{"compound": "WOSe", "space_group": "P-6m2", "system": "-4.5% uniaxial strain along [0001]", "method": "HSE", "remark": "doubtful: the step to a band edge, which was taken from another method's bands, may not hold here", "calculated band gap [eV]": 0.00}
{"compound": "Sb2AlAs3", "space_group": "I-4m2", "method": "MS2", "V/N [Å³ per atom]": 27.7}
{"compound": "wurtzite LiBr", "space_group": "P63mc", "method": "DFT-LDA", "mean electronic dielectric constant ε∞": 2.865, "n_avg (long-wavelength limit, mean over directions)": 1.693, "Δn (ne − no)": 0.013, "experimental value": "LiBr (Fm-3m): electronic permittivity 3.2 (table mostly at 300 K), refractive index 1.784 (at 589.3 nm)"}
{"compound": "MnRhCoSn", "space_group": "F4̄3m, #216", "system": "at 15 GPa", "method": "GGA-PBE", "mean Fermi velocity ⟨vF⟩ [10⁵ m/s]": 6.588, "maximum spin magnetic moment on a single atom [μB]": 3.284}